First-principles data

PBEsol predicts that the (100) facet of Ti-Co-Ag-Al compound Ti<sub>2</sub>Co<sub>4</sub>AgAl (Cmmm, #65) (thickness t = 12.1 Å) has a vacuum work function of 4.53 eV.
In the lab, GeO2 (P42/mnm) shows a band gap of 4.68 eV (rutile, 10 K, optical absorption). PBEsol+D3(BJ) gives rutile GeO2 (P42/mnm) a calculated bandgap of 1.44 eV.
PBE+D3(BJ) predicts that Bi substituting for Se (site 3 of 4) in InGa3Se4 (P3m1) (1 in 16) (remark: doubtful: the moment doesn't fit the electron count, so bands are partly filled on this k-mesh) has a total spin magnetic moment of the cell of 0.777 μB and a largest local spin magnetic moment μ<sub>spin</sub> of 0.077 μB.
PBEsol gives ordered Na<sub>0.25</sub>Li<sub>0.75</sub>I (Pm-3m, #221) a total (electronic + ionic) dielectric constant of 18.3.
revPBE+D3(BJ) gives 2H-tin(IV) sulfide a cell volume per atom of 21.5 A^3/atom.
PET-OMat-S (machine-learned potential) gives As1 Ga6 P3 Sb2 (P1, #1) a ΔH<sub>f</sub> of -0.28 eV atom⁻¹.
PBEsol gives a (311)-cut slab of gold germanide AuGe<sub>2</sub> (thickness ≈ 8 Å, Al substituted for the outermost Ge) a vacuum work function of 4.41 eV.
LDA predicts that a 2D sheet of Cl1 N1 Zn2 (P3m1, #156) (1-layer slab) (remark: doubtful: it includes the strain energy of another functional's geometry) has a ΔH<sub>f</sub> of -0.41 eV atom⁻¹.